At the HSEsol level, monoclinic TiSiC$_2$ [Cm] shows a calculated energy band gap of 1.66 eV. According to SCAN, tetragonal LuAP [I4/mcm] has a calculated energy band gap of 4.53 eV. At the HSE06@PBE level, ZrSiO4 [P21/c] shows a calculated energy band gap of 4.61 eV. When ZrSiO4 (I41/amd) is measured, the band gap is 7.1 eV (estimate from synchrotron-excited luminescence spectra). According to PBE, orthorhombic CaGa [Cmcm] has a calculated energy band gap of 0.00 eV. According to mBJ, monoclinic TiSi$_2$O$_6$ [C2] has a calculated energy band gap of 5.09 eV. At the HSE06 level, cubic copper tantalum selenide [P$\bar{4}$3m] shows a calculated energy band gap of 2.51 eV. Measurements on Cu3TaSe4 (P-43m) find a band gap of 2.36 eV (powder, optical measurement). At the PBEsol level, tetragonal Li$_2$BaTa$_2$O$_7$ [I4/mmm] (uniaxial strain ∥ [110]: +1.5%, transverse dimensions constant) shows a calculated energy band gap of 2.13 eV. At the HSE06@PBE level, a sheet of WO2 shows a calculated energy band gap of 2.25 eV. According to revTPSS, cubic NbNiSi [F$\bar{4}$3m] (pressurized to 1.5 GPa) has a calculated energy band gap of 0.00 eV. At the GW (G0W0@PBE) level, wurtzite LiF [P63mc] (+2% biaxial strain in the (0001) plane) shows a calculated energy band gap of 11.81 eV. Measurements on unstrained LiF (Fm-3m) find a band gap of 13.7 eV (single crystal, optical absorption). According to PBE, a sheet of SnSSe (+1.5% uniaxial strain in its plane, at right angles to a shortest lattice vector) has a calculated energy band gap of 0.92 eV. According to PBEsol, tetragonal MgZnO$_2$ [P4/mmm] (ε_[110] = +3%, uniaxial) has a calculated energy band gap of 1.36 eV. As measured, Mg0.5Zn0.5O (alloy) has a band gap of 4.5 eV (film). At the GFN1-xTB (tight binding) level, monoclinic SnSi$_7$C$_8$ [Cm] (pressurized to 3 GPa) shows a calculated energy band gap of 2.22 eV. According to PBEsol, ZnCu2P2 [I4/mmm] (on the lattice of LiCu2P2) has a calculated energy band gap of 0.00 eV. According to HSE06, trigonal SnCdSe$_2$ [P3m1] has a calculated energy band gap of 1.21 eV. According to r2SCAN, monoclinic ZrSi$_3$O$_8$ [C2/m] has a calculated energy band gap of 3.63 eV. At the PBEsol level, cubic perovskite lead metastannate shows a calculated energy band gap of 1.31 eV. Experiment gives PbSnO3 (Fd-3m) a band gap of 2.8 eV (powder, UV-vis diffuse reflectance). At the optB88-vdW level, tetragonal Sr$_2$HfZrO$_6$ [I4/m] shows a calculated energy band gap of 3.91 eV. According to r2SCAN, Sr3Pt2O7 [C2/m] (remark: doubtful: so small a gap may close between the k-points) has a calculated energy band gap of 0.08 eV. According to AM05, trigonal MgCd$_2$ZnO$_4$ [P3m1] (-1% isotropic strain within the (11$\bar{2}$0) plane) has a calculated energy band gap of 0.40 eV. According to PBE, corundum-type indium sesquioxide (pressurized to 2 GPa) has a calculated energy band gap of 1.19 eV. In experiments on In2O3 (corundum (α), R-3c) at ambient pressure, the optical gap is 3.7 eV. According to PBE+D3, Al2AsSb [Cm] has a calculated energy band gap of 0.38 eV. At the PBE level, Fe3PtB4 [Imm2] shows a calculated energy band gap of 0.00 eV. According to PBE0, cubic Cu$_4$ICl$_3$ [P$\bar{4}$3m] (-1% isotropic strain within the (111) plane) (remark: doubtful: the pseudopotential, basis or grid may have caused an error) has a calculated energy band gap of 2.26 eV. At the HSE06@PBE level, α-germanium(IV) nitride shows a calculated energy band gap of 3.39 eV. At the HSE06@PBE level, monoclinic K$_3$TaNb$_2$O$_9$ [Cm] (under biaxial strain of +2% in the (100) plane, other dimensions fixed) shows a calculated energy band gap of 4.03 eV. According to r2SCAN, Ge5Si [Imm2] has a calculated energy band gap of 0.63 eV. According to B3LYP, Sn2Si3Ge5 [I-4m2] (-2.4% uniaxial strain along [110], other dimensions held) has a calculated energy band gap of 1.11 eV. According to HSE06@PBE, orthorhombic Lu$_3$GeN$_3$O$_2$ [Fmm2] has a calculated energy band gap of 3.88 eV. At the r2SCAN level, a 2D sheet of HfSnSe$_2$Te$_2$ (ε$_{biax}$ = +4.8% in plane) shows a calculated energy band gap of 0.00 eV. According to PBE, TlAlSb2 [P-4m2] has a calculated energy band gap of 0.00 eV. At the LDA+SOC level, hexagonal WHfTe$_4$ [P$\bar{6}$m2] (lattice parameters set to WReTe$_4$ values) shows a calculated energy band gap of 0.00 eV.